Simulation summary

Q: What does DFT (PBEsol) give for Cd3ZnSe4 (space group P3m1) (+3% uniaxial strain along [11-20])?
A: The a-axis lattice constant is 4.193 Å, the cell parameter along the c axis is 13.77 Å, the ρ is 5.569 g/cm³, the average nearest-neighbor distance is 2.558 Å, the min. Cd–1NN distance is 2.610 Å and the maximum first-shell Cd–neighbour separation r_max is 2.633 Å.

When ZnF2 (P42/mnm) is measured, a = 4.72, c = 3.14 Å (rutile) and the density is 4.95 g/cm³ (298 K).
Task: estimate the DFT (PBEsol) result for rutile ZnF2 (space group P42/mnm).
Answer: a-axis lattice constant 4.721 Å, cell parameter along the c axis 3.138 Å, ρ 4.908 g/cm³, average nearest-neighbor distance 2.028 Å, min. F–1NN distance 2.028 Å and maximum first-shell F–neighbour separation r_max 2.044 Å

Measurements on GaN (F-43m) find a = 4.52 Å (cubic, 300 K) and a density of 6.095 g/cm³ (zincblende).
Task: estimate the DFT (PBE) result for zinc-blende GaN (space group F-43m).
Answer: a-axis lattice constant 4.549 Å, ρ 5.910 g/cm³, average nearest-neighbor distance 1.970 Å, min. N–1NN distance 1.970 Å and maximum first-shell N–neighbour separation r_max 1.970 Å

When Co3Si (P63/mmc) is measured, a = 4.98, c = 4.07 Å (powder).
Q: What does DFT (PBEsol) give for Co3Si (space group P63/mmc) (FM spin arrangement)?
A: The a-axis lattice constant is 4.919 Å, the cell parameter along the c axis is 3.930 Å, the ρ is 8.264 g/cm³ and the average nearest-neighbor distance is 2.418 Å.

Q: What does DFT (PBE) give for TaNbO5 (space group Cmcm)?
A: The a-axis lattice constant is 7.462 Å, the length of lattice vector b is 9.632 Å, the cell parameter along the c axis is 7.466 Å, the ρ is 4.380 g/cm³ and the average nearest-neighbor distance is 1.916 Å.

Task: estimate the DFT (PBEsol) result for Ru2CoNi (space group P2/m).
Answer: a-axis lattice constant 2.541 Å, length of lattice vector b 4.221 Å, cell parameter along the c axis 4.615 Å, ρ 10.78 g/cm³, average nearest-neighbor distance 2.488 Å and β angle of the conventional unit cell 95.56 °

Task: estimate the DFT (PBE) result for MnCoSn2O6 (space group R3) (-1.5% equibiaxial strain in (0001)) (remark: not the ground state).
Answer: a-axis lattice constant 5.308 Å, cell parameter along the c axis 14.47 Å, ρ 6.312 g/cm³, average nearest-neighbor distance 2.052 Å, min. O–1NN distance 2.037 Å and maximum first-shell O–neighbour separation r_max 2.353 Å

Q: What does DFT (PBE) give for Pt4GeSi3 (space group Pm) (-0.8% strain applied along the [010] axis)?
A: The a-axis lattice constant is 5.730 Å, the length of lattice vector b is 3.619 Å, the cell parameter along the c axis is 6.067 Å, the ρ is 12.37 g/cm³, the average nearest-neighbor distance is 2.448 Å and the min. Pt–1NN distance is 2.422 Å.

Q: What does PBE+D3(BJ) give for MoReS4 (space group Pm)?
A: The a-axis lattice constant is 5.461 Å, the length of lattice vector b is 3.115 Å, the cell parameter along the c axis is 6.273 Å, the ρ is 6.672 g/cm³, the average nearest-neighbor distance is 2.386 Å and the β angle of the conventional unit cell is 106.8 °.

Q: What does DFT (PBEsol) give for ScSb (space group Fm-3m) (at 16 GPa)?
A: The a-axis lattice constant is 5.501 Å, the ρ is 6.654 g/cm³, the average nearest-neighbor distance is 2.750 Å and the mean bond length between the Sb site and its 6 nearest neighbours is 2.750 Å.

Experiment gives unstrained CdTe (hexagonal, P63mc) a = 4.57, c = 7.47 Å. Experiment gives unstrained CdTe (wurtzite, P63mc) a density of 5.9 g/cm³ (300 K).
Q: What does DFT (PBEsol) give for hexagonal cadmium(II) telluride (-1% equibiaxial strain in (0001))?
A: The a-axis lattice constant is 4.539 Å, the cell parameter along the c axis is 7.580 Å, the ρ is 5.893 g/cm³, the average nearest-neighbor distance is 2.798 Å, the min. Te–1NN distance is 2.798 Å and the maximum first-shell Te–neighbour separation r_max is 2.810 Å.

Task: estimate the DFT (PBEsol) result for InGaO3 (space group R32) (-2% equibiaxial strain in (0001)).
Answer: a-axis lattice constant 5.178 Å, cell parameter along the c axis 14.19 Å, ρ 7.033 g/cm³, average nearest-neighbor distance 2.015 Å, min. In–1NN distance 2.072 Å and maximum first-shell In–neighbour separation r_max 2.253 Å

Task: estimate the DFT (PBE) result for BaSrHfTiO6 (space group F-43m).
Answer: a-axis lattice constant 8.168 Å, ρ 6.671 g/cm³ and average nearest-neighbor distance 2.180 Å

Q: What does DFT (PBEsol) give for MoRu (space group P-6m2)?
A: The a-axis lattice constant is 2.740 Å, the cell parameter along the c axis is 4.402 Å, the ρ is 11.43 g/cm³, the average nearest-neighbor distance is 2.710 Å, the min. Mo–1NN distance is 2.710 Å and the maximum first-shell Mo–neighbour separation r_max is 2.740 Å.

Q: What does rev-vdW-DF2 give for NiTiCl6 (space group R3)?
A: The a-axis lattice constant is 5.980 Å, the cell parameter along the c axis is 17.10 Å, the ρ is 3.004 g/cm³, the average nearest-neighbor distance is 2.354 Å, the min. Ti–1NN distance is 2.351 Å and the maximum first-shell Ti–neighbour separation r_max is 2.352 Å.

Task: estimate the DFT (PBEsol) result for BaZrPb2Se7 (space group Imma) (4.5 GPa).
Answer: a-axis lattice constant 8.290 Å, length of lattice vector b 9.274 Å, cell parameter along the c axis 15.72 Å, ρ 6.574 g/cm³, average nearest-neighbor distance 2.773 Å and min. Se–1NN distance 2.684 Å

Q: What does DFT (PBEsol) give for PbZn3Se2Te2 (space group Cm) (+1.2% biaxial strain in the (010) plane)?
A: The a-axis lattice constant is 15.67 Å, the length of lattice vector b is 4.132 Å, the cell parameter along the c axis is 7.320 Å, the ρ is 6.041 g/cm³, the average nearest-neighbor distance is 2.564 Å and the min. Se–1NN distance is 2.443 Å.

Task: estimate the DFT (PBEsol) result for Fe4PtPdNi2 (space group Pmm2) (-1.5% biaxial strain in the (100) plane).
Answer: a-axis lattice constant 3.678 Å, length of lattice vector b 3.600 Å, cell parameter along the c axis 7.235 Å, ρ 11.13 g/cm³, average nearest-neighbor distance 2.538 Å and min. Ni–1NN distance 2.525 Å

Experiment gives Sr3Fe2O5 (Immm) a = 3.517, b = 3.954, c = 20.917 Å (synchrotron powder X-ray diffraction, on the paper's own axes).
Task: estimate the PBE+U result for Sr3Fe2O5 (space group Immm).
Answer: a-axis lattice constant 3.536 Å, length of lattice vector b 4.014 Å and cell parameter along the c axis 21.16 Å

In the lab, VP2O7 (P21) shows a = 4.772, b = 7.871, c = 6.862 Å (powder, diffraction, on the paper's own axes).
Task: estimate the DFT (PBE) result for VP2O7 (space group P21) (-1.2% biaxial strain in the (100) plane).
Answer: a-axis lattice constant 4.890 Å, length of lattice vector b 8.013 Å, cell parameter along the c axis 6.802 Å, ρ 2.901 g/cm³, average nearest-neighbor distance 1.571 Å and min. P–1NN distance 1.518 Å

Q: What does DFT (PBEsol) give for In4SeS3 (space group Pm)?
A: The a-axis lattice constant is 4.405 Å, the length of lattice vector b is 3.994 Å, the cell parameter along the c axis is 10.79 Å, the ρ is 5.550 g/cm³, the average nearest-neighbor distance is 2.542 Å and the β angle of the conventional unit cell is 90.32 °.

Task: estimate the DFT (PBE) result for Nd2MnGe2P (space group Pnnm).
Answer: a-axis lattice constant 11.07 Å, length of lattice vector b 11.34 Å and cell parameter along the c axis 4.045 Å

Q: What does DFT (PBE) give for Ti2MnCo (space group P4/mmm)?
A: The a-axis lattice constant is 2.976 Å, the cell parameter along the c axis is 5.920 Å, the ρ is 6.638 g/cm³ and the average nearest-neighbor distance is 2.563 Å.

Task: estimate the DFT (r2SCAN) result for HfSn2SiO8 (space group Pmmm) (+2% equibiaxial strain in (001)).
Answer: a-axis lattice constant 3.146 Å, length of lattice vector b 6.696 Å, cell parameter along the c axis 6.600 Å, ρ 6.832 g/cm³, average nearest-neighbor distance 1.980 Å and min. Hf–1NN distance 2.040 Å

Task: estimate the DFT (PBE) result for Sr2TiSnO6 (space group I4/m) (+2.4% biaxial strain in the (001) plane).
Answer: a-axis lattice constant 5.785 Å, cell parameter along the c axis 7.979 Å, ρ 5.444 g/cm³, average nearest-neighbor distance 2.129 Å, min. Sn–1NN distance 2.046 Å and maximum first-shell Sn–neighbour separation r_max 2.108 Å

In experiments on unstrained HgTe (F-43m), the density is 8.2 g/cm³ (300 K).
Q: What does DFT (PBEsol) give for HgTe (mercuric telluride) (space group P3221) (+2.25% equibiaxial strain in (0001))?
A: The a-axis lattice constant is 4.613 Å, the cell parameter along the c axis is 9.955 Å, the ρ is 8.912 g/cm³, the average nearest-neighbor distance is 2.733 Å, the min. Te–1NN distance is 2.733 Å and the maximum first-shell Te–neighbour separation r_max is 2.733 Å.

Q: What does r²SCAN+D3(BJ) give for HfTiSe4 (space group P-3m1) (+1% strain applied along the [11-20] axis)?
A: The a-axis lattice constant is 3.656 Å, the cell parameter along the c axis is 12.18 Å, the ρ is 6.349 g/cm³, the average nearest-neighbor distance is 2.605 Å, the min. Se–1NN distance is 2.569 Å and the maximum first-shell Se–neighbour separation r_max is 2.648 Å.

Q: What does DFT (PBEsol) give for Pd2GeSi (space group Pmn21) (+0.75% strain applied along the [001] axis)?
A: The a-axis lattice constant is 3.451 Å, the length of lattice vector b is 5.692 Å, the cell parameter along the c axis is 6.202 Å, the ρ is 8.549 g/cm³, the average nearest-neighbor distance is 2.464 Å and the min. Si–1NN distance is 2.427 Å.

Measurements on ZnTiO3 (R-3) at ambient pressure find a density of 5.16 g/cm³.
Task: estimate the DFT (r2SCAN) result for ZnTiO3 (zinc metatitanate) (space group Pm-3m) (8 GPa).
Answer: a-axis lattice constant 3.762 Å, ρ 5.030 g/cm³ and average nearest-neighbor distance 2.037 Å

Task: estimate the DFT (PBE) result for Na2HCl (space group R-3m) (+1% equibiaxial strain in (10-10)).
Answer: a-axis lattice constant 3.763 Å, cell parameter along the c axis 18.69 Å, ρ 1.776 g/cm³, average nearest-neighbor distance 2.604 Å, min. Na–1NN distance 2.546 Å and maximum first-shell Na–neighbour separation r_max 2.787 Å

Q: What does DFT (LDA) give for K4Cl3Br (space group Pmmm) (+2.4% equibiaxial strain in (010))?
A: The a-axis lattice constant is 3.784 Å, the length of lattice vector b is 5.130 Å, the cell parameter along the c axis is 10.68 Å, the ρ is 2.744 g/cm³, the average nearest-neighbor distance is 3.188 Å and the min. K–1NN distance is 3.187 Å.

Task: estimate the DFT (PBEsol) result for RuNiSi2 (space group P4/mmm) (6 GPa).
Answer: a-axis lattice constant 2.884 Å, cell parameter along the c axis 5.473 Å, ρ 7.879 g/cm³, average nearest-neighbor distance 2.433 Å, min. Si–1NN distance 2.410 Å and maximum first-shell Si–neighbour separation r_max 2.905 Å